monoclinic Sc<sub>3</sub>AlO<sub>6</sub> (Cm, monoclinic) (-0.8% uniaxial strain along [010]) was studied in PBE, where its hole effective mass (harmonic mean over directions) equals 2.507 m_0, its strain energy E<sub>s</sub> equals 0.693 meV per atom and its uniaxial stress (tension positive) equals -2.155 GPa.

tetragonal BaSrHfSnO<sub>6</sub> (P4/n, tetragonal) was studied in SevenNet-l3i5 (machine-learned potential), where its V/N equals 14.3 Å³ per atom.

Within HSE06@PBE, α-SnSe (remark: doubtful: the k-points may have missed a band edge, or a crossing of bands) is found to have a computed E<sub>g</sub> of 1.21 eV. As measured, SnSe (Pnma) has a band gap of 0.9 eV (orthorhombic GeS type).

SnZnSeTe (P3m1) was studied in PBEsol, where its V/N equals 32.2 Å³ per atom.

A sheet of WMoSe4 was studied in MS2, where its ionization potential (IP) equals 5.36 eV.

MgO (+2.4% biaxial strain in the (111) plane, other dimensions held) was studied in r2SCAN, where its computed minimum vertical band gap equals 4.719 eV. In the lab, unstrained MgO (Fm-3m) shows a band gap of 7.6 eV.

orthorhombic YSc<sub>2</sub>CrO<sub>6</sub> (Cmc2<sub>1</sub>, orthorhombic) was studied in r2SCAN, where its largest atomic spin magnetic moment equals 2.830 μB.

rhombohedral HfNbC<sub>2</sub> (R-3m, rhombohedral) was studied in PBEsol, where its heat of formation equals -0.86 eV/atom.

tetragonal Ta<sub>2</sub>Nb<sub>2</sub>CN<sub>3</sub> (I4/mmm, tetragonal) (+3% biaxial strain in the (001) plane) was studied in r2SCAN, where its V/N equals 11.4 Å³ per atom.

Within MACE-MPA-0 (machine-learned potential), κ-Fe<sub>3</sub>AlC is found to have a bulk modulus B<sub>0</sub> of 215 GPa.

Within PBE, rhombohedral Ga<sub>2</sub>O<sub>3</sub> (R-3, rhombohedral) is found to have a V/N of 10.6 Å³ per atom. As measured, Ga2O3 (C2/m) has a volume of 10.44 Å³/atom (273 K, diffraction).

Within PBEsol+D3(BJ), tetragonal SnP is found to have an electronic density of states near the Fermi level (within about 0.2 eV) of 0.259 states/eV per atom and an average Fermi velocity of 13.19 10⁵ m/s.

tetragonal CoNi<sub>4</sub>Si<sub>10</sub> (I4/mmm, tetragonal) was studied in PBE, where its electronic density of states near the Fermi level (within about 0.4 eV) equals 0.251 states/eV per atom.

Within PBEsol, tetragonal SnZr<sub>2</sub>CGe<sub>2</sub> (I-4m2, tetragonal) is found to have a heat of formation of 0.03 eV/atom.

Within PBE, NaAgB2 (P-6m2) (at 6 GPa) is found to have a length of lattice vector a of 4.297 Å, a c-axis lattice parameter of 3.152 Å, a ρ of 5.024 g/cm^3, a mean nearest-neighbour (NN) spacing of 2.028 Å and an average distance from the Na site to its 3 nearest neighbors of 2.481 Å.

orthorhombic TiSnO<sub>4</sub> (Cmmm, orthorhombic) was studied in HSE06, where its computed E<sub>g</sub> equals 3.33 eV.